Calculated properties

Crystal & Space group & Case & Theory & Remark & Result & experiment \\
\hline
trigonal ordered ZnS$_{0.5}$Te$_{0.5}$ & P3m1, trigonal & +3% biaxial strain in the (0001) plane & HSE06@PBE & - & calculated electronic band gap 1.09 eV & unstrained ZnS0.5Te0.5 (alloy): band gap = 2.36 eV \\
B3 aluminum arsenide & - & +1.5% biaxial strain in the (110) plane & PBEsol & - & minimum optical phonon frequency ω$_{min}$ at the Γ point (imaginary modes negative) 342.2 cm^-1 & - \\
K2Pt & Fm-3m & - & HSE06@PBE & - & calculated electronic band gap 2.27 eV & - \\
cubic cesium hexaiodotellurate & Fm$\bar{3}$m, cubic & - & SCAN & - & calculated lowest direct band-gap energy E$_{dir}$ 1.764 eV & - \\
tetragonal diplatinum silicide & - & at 4 GPa & PBEsol & - & density of states within about 0.2 eV of the Fermi energy 0.249 states/eV per atom; average Fermi velocity 10.48 10⁵ m/s; Drude ħω_p (rms average over x, y and z) 7.269 eV; Drude ħω_p (ab-plane component) 6.075 eV; c-axis unscreened plasma energy 9.205 eV; orientation-averaged ρλ product 10.75 10⁻¹⁶ Ω m² & - \\
trigonal tantalum vanadium nitride (TaVN) & P3m1, trigonal & - & PET-OMat-S (machine-learned potential) & - & atomic volume 12.2 Å³ per atom & - \\
orthorhombic barium monosilicide & Cmcm, orthorhombic & - & PBEsol & - & lattice parameter a 4.955 Å; b lattice parameter 11.91 Å; cell parameter along the c axis 4.083 Å; mass density 4.558 g/cc; mean nearest-neighbour distance 2.912 Å & a = 5.028, b = 11.929, c = 4.131 Å (diffraction, on the paper's own axes), density = 4.433 g/cm³ (X-ray) \\
WMoIrPt & Pmm2 & - & PET-OMat-S (machine-learned potential) & - & ΔE$_{f}$ -0.31 eV per atom & - \\
L12 LaPd3 & Pm-3m & -2.4% biaxial strain in the (001) plane & PBEsol & without LO-TO splitting & highest phonon wavenumber at q = 0 (without LO–TO splitting) 172 cm^-1 & - \\
tetragonal scandium indium nitride (Sc$_{2}$InN$_{3}$) & I4/mmm, tetragonal & - & PBEsol & - & atomic volume 11.6 Å³ per atom & - \\
BN & P-6m2 & - & PBEsol on HSE06 bands + spin-orbit coupling & - & isotropic average of the electron mobility at room temperature 35.39 cm²/(V s); electron mobility perpendicular to the c axis at room temperature 50.97 cm²/(V s); electron mobility (∥ c, 300 K) 4.242 cm²/(V s); directionally averaged electron mobility in the plane of the applied strain at room temperature 50.97 cm²/(V s); out-of-plane electron mobility at room temperature under in-plane strain 4.242 cm²/(V s); 300 K hole mobility μ$_{p}$, avg. over crystal directions 93.60 cm²/(V s) & BN (cubic, F-43m): electron mobility = 200 cm²/(V s) (300 K), hole mobility = 500 cm²/(V s) (300 K, p-type, acceptor concentration 5e18 cm-3); BN (zincblende, F-43m): electron mobility = 200 cm²/(V s) (n-type, highest achieved, donor density 6e16 cm-3) \\
ScB2C2 & P4/mbm & - & r2SCAN & - & density of states within about 0.2 eV of the Fermi energy 0.179 states/eV per atom & - \\
defect chalcopyrite zinc thiogallate & - & - & PBEsol & - & elastic stiffness c13 37.11 GPa; elastic stiffness c33 77.66 GPa; elastic stiffness c44 42.61 GPa; Poisson's ratio (Voigt–Reuss–Hill average) 0.239; polycrystalline P-wave velocity 4.790 km/s; polycrystalline shear wave velocity 2.807 km/s & - \\
tetragonal Al1 As3 B2 & I$\bar{4}$m2, tetragonal & - & PBEsol & - & elastic stiffness c13 66.42 GPa; elastic stiffness c33 213.0 GPa; elastic stiffness c44 83.19 GPa; Poisson's ratio (Voigt–Reuss–Hill average) 0.220; Vickers hardness (empirical model) 11.34 GPa; polycrystalline P-wave velocity 6.743 km/s & - \\
AgSn3 & P-3m1 & on the lattice of AgIn3 & PBE & doubtful & average Fermi velocity 9.244 10⁵ m/s & - \\
hexagonal vanadium mononitride & P$\bar{6}$m2, hexagonal & on the lattice of TaN & r2SCAN & - & average Fermi velocity 2.255 10⁵ m/s & - \\
tetragonal Cl1 H1 K2 & P4/mmm, tetragonal & - & PET-OMAD-S (machine-learned potential) & - & Hill shear modulus 9.99 GPa; E$_{VRH}$ 24.80 GPa; highest Γ-point phonon frequency of the simulation cell 494.4 cm^-1; E$_{mix}$ (ref. KCl and KH, both Fm$\bar{3}$m) 27.83 meV atom⁻¹; Poisson's ratio (Voigt–Reuss–Hill average) 0.241; polycrystalline P-wave velocity 4.145 km/s & - \\
cubic Au-Cu-Al compound AuCuAl & F$\bar{4}$3m, cubic & - & PBEsol & - & density of states within about 0.2 eV of the Fermi energy 0.362 states/eV per atom; average Fermi velocity 11.60 10⁵ m/s; Hill shear modulus 2.75 GPa; E$_{VRH}$ 8.19 GPa; elastic stiffness c11 131.2 GPa; elastic stiffness c12 116.5 GPa & - \\
trigonal C1 Nb1 O1 V1 & P3m1, trigonal & - & PBEsol & - & bulk modulus B$_{0}$ 268 GPa & - \\
alpha-lithia & - & +0.75% shear strain between [001] and [110] & GW (G₀W₀@PBE) & - & calculated electronic band gap 7.33 eV & unstrained Li2O (Fm-3m): optical gap = 6.6 eV (optical absorption) \\
trigonal Hg1 Se2 Te1 Zn2 & P3m1, trigonal & - & Stillinger-Weber (force field) & - & atomic volume 26.2 Å³ per atom & - \\
MgCdTe2 & Cm & - & PBEsol & - & Hill shear modulus 12.14 GPa; E$_{VRH}$ 32.97 GPa; highest Γ-point phonon frequency of the simulation cell 261.3 cm^-1; E$_{mix}$ (ref. CdTe and MgTe, both P63mc) 2.554 meV atom⁻¹; Poisson's ratio (Voigt–Reuss–Hill average) 0.358; polycrystalline P-wave velocity 3.376 km/s & - \\
rocksalt barium sulphide & - & -1.5% biaxial strain in the (111) plane & PBE & - & atomic volume 33.5 Å³ per atom & unstrained BaS (Fm-3m): volume = 32.58 Å³/atom (diffraction) \\
alpha-lanthanum dicarbide & - & - & r2SCAN & - & density of states within about 0.2 eV of the Fermi energy 0.325 states/eV per atom; average Fermi velocity 7.486 10⁵ m/s & - \\